DFT results

TlCuZrTeS2 (Cmcm) by r²SCAN+rVV10 => volume 25 Å³/atom
YGe (Cmcm) by DFT (r2SCAN) => volume 23 Å³/atom
monoclinic NpUBa2S6 (P2_1/c) by r²SCAN+rVV10 => volume 28 Å³/atom
tetragonal Zn3RuHf4 (P4/mmm) by DFT (r2SCAN) => volume 17 Å³/atom
rhombohedral Al2Ti3 (R-3m) by DFT (r2SCAN) => volume 16 Å³/atom
monoclinic Pt3Pd4Co (C2/m) by DFT (r2SCAN) => volume 15 Å³/atom
tetragonal In4AuPt (P4/mmm) by DFT (r2SCAN) => volume 23 Å³/atom
rhombohedral Al2Au4CuLa (R-3m) by DFT (r2SCAN) => volume 19 Å³/atom
tetragonal AgPd4La2P3 (P-4m2) by DFT (r2SCAN) => volume 19 Å³/atom
tetragonal PuB4 (P4/mbm) by DFT (r2SCAN) => volume 10 Å³/atom [measured: volume 10.12 Å³/atom (diffraction)]
Zn2Cr5(PO4)6 (P-1) by r²SCAN+U => volume 11 Å³/atom
monoclinic Cu2RhY8 (C2/m) by DFT (r2SCAN) => volume 26 Å³/atom
monoclinic C13H14N4S (Pc) by r²SCAN+rVV10 => volume 10 Å³/atom
monoclinic RhV4 (C2/m) by DFT (r2SCAN) => volume 13 Å³/atom
monoclinic Dy2Sb5 (P2_1/m) by r²SCAN+rVV10 => volume 28 Å³/atom
triclinic C15H12N2O4S (P-1) by r²SCAN+rVV10 => volume 9 Å³/atom
rhombohedral YK3I6 (R-3) by r²SCAN+rVV10 => volume 46 Å³/atom
rhombohedral GaCu2RhSc4 (R-3m) by DFT (r2SCAN) => volume 17 Å³/atom
SrCaMnS3 (Cmcm) by DFT (r2SCAN) => volume 24 Å³/atom
orthorhombic ThY3P4 (Cmmm) by DFT (r2SCAN) => volume 24 Å³/atom
tetragonal PtFe2Zr5 (I4/mcm) by DFT (r2SCAN) => volume 19 Å³/atom
monoclinic Zn7Pt3 (C2/m) by DFT (r2SCAN) => volume 14 Å³/atom
tetragonal Sn3InNi4Y2 (P-4m2) by DFT (r2SCAN) => volume 19 Å³/atom
Y3Zn4In2 (C2/m) by DFT (r2SCAN) => volume 22 Å³/atom
monoclinic Ga7Ni4Ca3 (C2/m) by DFT (r2SCAN) => volume 17 Å³/atom
rhombohedral PuCe3Rb4S8 (R-3m) by r²SCAN+rVV10 => volume 29 Å³/atom
monoclinic AmAgBaS3 (C2/m) by r²SCAN+rVV10 => volume 25 Å³/atom
monoclinic PdCaBaO3 (C2/m) by DFT (r2SCAN) => volume 15 Å³/atom
hexagonal Ga3Ni2Ca (P6/mmm) by DFT (r2SCAN) => volume 16 Å³/atom
Pr2Co2Al (Immm) by DFT (r2SCAN) => volume 21 Å³/atom [measured: volume 20.26 Å³/atom (diffraction)]
monoclinic AcY2K3Se6 (C2/m) by r²SCAN+rVV10 => volume 30 Å³/atom
orthorhombic Zn3La2 (Cmcm) by DFT (r2SCAN) => volume 24 Å³/atom